Calculated properties

In experiments on In2O3 (bixbyite), the band gap is 2.7 eV (approximate, at zone centre, ARPES). Within revTPSS, In2O3 (P2_1/m) is found to have a computed E_gap of 0.47 eV.

Within PBEsol+D3(BJ), a nanosheet of BiSbSeTe2 (C2/m) (2-layer-thick film) is found to have an ionization energy of 4.91 eV.

AlGa2In3P6 (Pm) was studied in GFN1-xTB (tight binding), where its polycrystalline transverse sound velocity equals 2.761 km/s and its θ_D from the mean sound velocity equals 319.3 K.

Within r²SCAN, BiO6Pb2S6Sb3 (P1) is found to have a computed E_gap of 0.84 eV.

Within PBEsol+D3(BJ), a nanosheet of Al2SeTe (remark: doubtful) is found to have an E_vac − E_CBM of 3.13 eV.

Within PBE+D3(BJ), neutral interstitial Sn (Sn_i) in Se2SnZn (R3m) (28-atom supercell, referenced to the pure elements) is found to have an E_f of 0.50 eV.

Within PBE+D3(BJ), a nanosheet of SSeW (R3m) (5-layer-thick film) is found to have an energy of cleavage of 0.68 J/m2.

Experiment gives Fe (Fm-3m) a volume of 11.58 Å³/atom (diffraction). Fe (Fm-3m) was studied in MACE-MPA-0 (machine-learned potential), where its volume per atom equals 10.3 Å3/atom.

A nanosheet of Ge4H (outermost H replaced by Br) was studied in HSE, where its ionization energy equals 5.88 eV.

A Cd substitutional on Na (Cd_Na) in AsBeNa (P6_3/mmc) (12.5% Cd doping) was studied in r²SCAN, where its computed max. energy gap near E_F equals 0.366 eV and its computed energy separation between the highest filled and lowest empty states equals 0.000 eV.

The (11-20) surface of SrZn2N2 (P-3m1) (7.1 Å film) was studied in PBE+D3 (remark: doubtful: it includes the strain energy of another functional's geometry), where its γ_surf equals 1.39 J/m2.

Within r²SCAN, CsI6PtRb (F-43m) is found to have a bulk elastic modulus of 11 GPa.